We ran GGA-PBEsol on a Cu substitutional on Au in hexagonal SnAu₂Ba [P6₃/mmc] (6.25% Cu substitution) and found that its average DOS within approximately ±0.4 eV of the Fermi level is 0.486 states/eV per atom.
We ran HSE on a Co substitutional on Pd in tetragonal PdMgSrSi₂ [I4̄m2] (1-in-5 replacement) and found that its average DOS within approximately ±0.4 eV of the Fermi level is 0.263 states/eV per atom, its spin polarization near the Fermi level is -7.97 %, its total spin moment m_s of the cell is 2.161 μ_B and its largest single-site spin moment (m_max) is 2.191 μ_B.
When a neutral missing S atom (site 2 of 5) in trigonal V₂TiHf₂S₁₀ [P3̄m1] (45-atom simulation cell) is calculated with HSE, the average DOS within approximately ±0.4 eV of the Fermi level is 0.137 states/eV per atom, the spin polarization near the Fermi level is 95.24 %, the total spin moment m_s of the cell is 8 μ_B and the largest single-site spin moment (m_max) is 1.174 μ_B.
We ran BEEF-vdW on neutral interstitial C in cubic Fe₄TaSc [F4̄3m] (24-atom simulation cell) and found that its average DOS within approximately ±0.4 eV of the Fermi level is 0.868 states/eV per atom, its spin polarization near the Fermi level is -14.69 %, its total spin moment m_s of the cell is 24.59 μ_B and its largest single-site spin moment (m_max) is 2.039 μ_B.
We ran DFT-LDA on shandite Co3Sn2Se2 [R-3m] and found that its average DOS within approximately ±0.4 eV of the Fermi level is 0.852 states/eV per atom, its spin polarization near the Fermi level is -0.85 % and its largest single-site spin moment (m_max) is 0.226 μ_B.
When a N substitutional on C (next to 3 Ta and 3 Ti) in trigonal Ti₂TaC₃ [P3̄m1] (1-in-12 replacement) is calculated with optPBE-vdW, the average DOS within approximately ±0.4 eV of the Fermi level is 0.276 states/eV per atom.
As measured, CrB2 (P6/mmm) has an ordered moment of 0.5 μB (hexagonal C32 (AlB2-type), single crystal, for Cr, neutron scattering). When AlB2-type CrB2 [P6/mmm] is calculated with BEEF-vdW, the average DOS within approximately ±0.4 eV of the Fermi level is 0.655 states/eV per atom, the spin polarization near the Fermi level is 43.87 % and the largest single-site spin moment (m_max) is 1.457 μ_B.
We ran r2SCAN+rVV10+SOC on a neutral missing S atom (next to 3 Ta) in trigonal TaHf₂S₂Se₄ [P3m1] (36-atom simulation cell) and found that its average DOS within approximately ±0.4 eV of the Fermi level is 0.216 states/eV per atom.
We ran HSE on a vanadium substitutional on W (site 1 of 5) in orthorhombic MoW₅Ta [Fmm2] (10% V substitution) and found that its average DOS within approximately ±0.4 eV of the Fermi level is 0.369 states/eV per atom.
We ran HSE on a neutral Au antisite on the Ag site in orthorhombic AgAu₄Pt [Cmmm] (36-atom simulation cell) and found that its average DOS within approximately ±0.4 eV of the Fermi level is 0.232 states/eV per atom.
We ran GGA-PBEsol on a neutral Ta antisite on the Nb site (6-fold site) in trigonal ordered Ta₀.₅Nb₀.₅N [P321] (36-atom simulation cell) and found that its average DOS within approximately ±0.4 eV of the Fermi level is 0.131 states/eV per atom.
We ran r²SCAN on cubic SnNiCoZr [F4̄3m] (remark: doubtful: a missing or small moment may come from starting with too little spin, or none) and found that its average DOS within approximately ±0.4 eV of the Fermi level is 0.899 states/eV per atom.
We ran r²SCAN on a K substitutional on Nb in hexagonal Nb₃S₄ [P6₃/m] (1-in-12 replacement) and found that its average DOS within approximately ±0.4 eV of the Fermi level is 0.383 states/eV per atom.
We ran HISS on In6GaTe6Se [Cm] and found that its average DOS within approximately ±0.4 eV of the Fermi level is 0.366 states/eV per atom.
We ran MS0 on a neutral missing Ta atom (15-fold site) in hexagonal Cr₃Ta₄ [P6/mmm] (28-atom simulation cell) and found that its average DOS within approximately ±0.4 eV of the Fermi level is 0.920 states/eV per atom.
We ran vdW-DF-C09 on a neutral Pd-on-Pt antisite in La4PtPd3 [Pmm2] (32-atom cell) and found that its average DOS within approximately ±0.4 eV of the Fermi level is 0.781 states/eV per atom.
When Fe3Si (Fm-3m) is measured, the ordered moment is 2.2 μB (DO3, for Fe, Fe [B] site, 8 Fe neighbours). When D03 Fe₃Si is calculated with DFT-LDA, the average DOS within approximately ±0.4 eV of the Fermi level is 1.056 states/eV per atom, the spin polarization near the Fermi level is 20.32 % and the largest single-site spin moment (m_max) is 2.440 μ_B.
We ran GGA-PBEsol on tetragonal BiGa₃ [P4mm] (remark: doubtful) and found that its average DOS within approximately ±0.4 eV of the Fermi level is 0.454 states/eV per atom.
We ran GGA-PBEsol on a neutral missing La atom in tetragonal Rh₄MnLa₂Ge₃ [P4̄m2] (30-atom simulation cell) (remark: not the ground state) and found that its average DOS within approximately ±0.4 eV of the Fermi level is 0.619 states/eV per atom, its spin polarization near the Fermi level is -8.04 %, its total spin moment m_s of the cell is 11.11 μ_B and its largest single-site spin moment (m_max) is 3.521 μ_B.
We ran WC on a neutral Sn antisite on the Ta site in trigonal Sn₂TaTi₃ [P3̄m1] (54-atom simulation cell) and found that its average DOS within approximately ±0.4 eV of the Fermi level is 0.859 states/eV per atom.
When hexagonal Ni₂Si₃ [P6₃/mmc] is calculated with BLYP, the average DOS within approximately ±0.4 eV of the Fermi level is 0.281 states/eV per atom.
When a neutral La vacancy (next to 2 Pt, 1 S and 3 Se) in La6PtSe3S2 [P-1] (36-atom cell) is calculated with GGA-PBEsol, the average DOS within approximately ±0.4 eV of the Fermi level is 0.588 states/eV per atom.
We ran GGA-PBEsol on a neutral missing P atom (next to 1 Nb and 5 Ta) in orthorhombic ordered Ta₀.₇₅Nb₀.₂₅P [Imm2] (32-atom simulation cell) and found that its average DOS within approximately ±0.4 eV of the Fermi level is 0.291 states/eV per atom.
When a neutral missing Ta atom (next to 1 Ti and 7 W) in orthorhombic W₅Ta₆Ti [Immm] (24-atom simulation cell) is calculated with r²SCAN, the average DOS within approximately ±0.4 eV of the Fermi level is 0.908 states/eV per atom.